Simulation summary

cubic Ta8V3CrIr4 [Pm-3m]; r²SCAN; N(E) within ~0.4 eV of EF: 0.575 states/eV per atom
trigonal Al3SbAs2 [P-3m1], ordered, space group P-3m1, 33% unlike pairs; r²SCAN; N(E) within ~0.4 eV of EF: 0.276 states/eV per atom
orthorhombic MoCoGe [Pnma]; AM05; N(E) within ~0.4 eV of EF: 0.904 states/eV per atom
orthorhombic Mg3Y3Hg3TlIn2 [Imm2], +2.25% [010]/[001] shear strain; HSE06; N(E) within ~0.4 eV of EF: 0.260 states/eV per atom
trigonal GeSn3S7Te [P3m1], in the unit cell of HfSn3S7Te; r2SCAN+rVV10; N(E) within ~0.4 eV of EF: 0.156 states/eV per atom
monoclinic Sc3SbO3 [C2/m]; r2SCAN-L; N(E) within ~0.4 eV of EF: 0.224 states/eV per atom
orthorhombic TaBi2PO10 [Fmmm], P = 8 GPa; PBEsol; N(E) within ~0.4 eV of EF: 0.285 states/eV per atom
orthorhombic copper zinc germanium sulfide (Cu2ZnGeS4) [Ama2]; LDA; N(E) within ~0.4 eV of EF: 0.317 states/eV per atom
L12 PuPd3 [Pm-3m]; OFR2 (remark: not the ground state; doubtful: the cell isn't fully relaxed); N(E) within ~0.4 eV of EF: 3.124 states/eV per atom; maximum local spin moment: 0.034 μ_B; vs experiment: ordered moment = 0.8 μB (for Pu, neutron diffraction)
monoclinic HfZr2Pt2NiAl3 [Cm]; HSE06; N(E) within ~0.4 eV of EF: 0.325 states/eV per atom
LaPdMnGe2 [I-4m2], spins parallel; PBEsol; N(E) within ~0.4 eV of EF: 0.578 states/eV per atom; spin polarization P close to the Fermi level: -4.34 %; maximum local spin moment: 3.340 μ_B
triclinic Sr3Au2Sn3Pb [P1], ordered, space group P1, 50% unlike pairs; HSE06; N(E) within ~0.4 eV of EF: 0.322 states/eV per atom
Fe7Co5MnNi [P4mm]; PBEsol (remark: doubtful); N(E) within ~0.4 eV of EF: 1.053 states/eV per atom; spin polarization P close to the Fermi level: -42.48 %
trigonal Mo3VSe3Te5 [P3m1]; MS1; N(E) within ~0.4 eV of EF: 0.121 states/eV per atom; spin polarization P close to the Fermi level: 25.22 %; maximum local spin moment: 1.141 μ_B
MnPd2 [Fmmm]; LDA; N(E) within ~0.4 eV of EF: 0.641 states/eV per atom; maximum local spin moment: 3.470 μ_B; vs experiment: MnPd2 (orthorhombic, Pnma): ordered moment = 4 μB (powder, for Mn, sample with 32 at% Mn, neutron diffraction)
Ti8CoIr [P21/m], +2.25% shear strain between [001] and [100]; LAK; N(E) within ~0.4 eV of EF: 1.120 states/eV per atom
monoclinic SbTeSe4 [C2/c], under biaxial strain of +1.5% in the (001) plane; rev-vdW-DF2; N(E) within ~0.4 eV of EF: 0.393 states/eV per atom; elastic strain energy: 2.792 meV atom⁻¹; average in-plane stress (σxx + σyy)/2 (tensile > 0): 1.133 GPa
rhombohedral Sc3In3SnSe8 [R-3m], P = 1 GPa; HSE06; N(E) within ~0.4 eV of EF: 0.120 states/eV per atom
orthorhombic Zr2Nb2AlGa [Imma]; r²SCAN; N(E) within ~0.4 eV of EF: 0.819 states/eV per atom; energy per atom referenced to the P4/nmm atomic arrangement: 2.762 meV atom⁻¹
Cu3AgAl3 [P1], P1 order with 50% unlike pairs; r²SCAN; N(E) within ~0.4 eV of EF: 0.266 states/eV per atom
Pd8Ga6SnGe [R3], +1% biaxial strain in the (0001) plane, other dimensions held; PBEsol; N(E) within ~0.4 eV of EF: 0.220 states/eV per atom; elastic strain energy: 2.852 meV atom⁻¹; average in-plane stress (σxx + σyy)/2 (tensile > 0): 3.065 GPa
trigonal Fe9Al2In [P-3m1]; HISS; N(E) within ~0.4 eV of EF: 0.354 states/eV per atom; spin polarization P close to the Fermi level: -39.37 %; maximum local spin moment: 3.092 μ_B
monoclinic Au8Zn2Ga [C2/m]; r2SCAN+SOC; N(E) within ~0.4 eV of EF: 0.275 states/eV per atom
monoclinic Y3ScGa2Se6 [Cm], under biaxial strain of +0.8% in the (100) plane; HSE06; N(E) within ~0.4 eV of EF: 0.398 states/eV per atom; elastic strain energy: 0.956 meV atom⁻¹; average in-plane stress (σxx + σyy)/2 (tensile > 0): 0.795 GPa
trigonal La6TiNbBi10 [P-31m]; PBEsol; N(E) within ~0.4 eV of EF: 0.574 states/eV per atom
orthorhombic Mn3Co2PtCu2 [Fmm2]; HSE06 (remark: doubtful: the cells may be in different spin or electronic states, so their differences needn't come from the stated change); N(E) within ~0.4 eV of EF: 0.379 states/eV per atom; maximum local spin moment: 4.062 μ_B
tetragonal Sc2CrCo9 [P4/mmm]; AM05 (remark: doubtful); N(E) within ~0.4 eV of EF: 1.390 states/eV per atom; spin polarization P close to the Fermi level: -44.39 %; maximum local spin moment: 1.234 μ_B
tetragonal SrMg2Ir4Si4 [I-42m]; HSE06; N(E) within ~0.4 eV of EF: 0.320 states/eV per atom
hexagonal ZrWN2 [P-6], -3% (0001) biaxial strain, out-of-plane dimension fixed; PBEsol; N(E) within ~0.4 eV of EF: 0.158 states/eV per atom; elastic strain energy: 49.24 meV atom⁻¹; average in-plane stress (σxx + σyy)/2 (tensile > 0): -23.87 GPa
Y4Si5Ge3 [C2]; HSE06; N(E) within ~0.4 eV of EF: 0.303 states/eV per atom
FeCSi [C2/m], no spin; optB86b-vdW; N(E) within ~0.4 eV of EF: 0.604 states/eV per atom
tetragonal NbRu5PtAl5 [I-4m2]; optB86b-vdW; N(E) within ~0.4 eV of EF: 0.421 states/eV per atom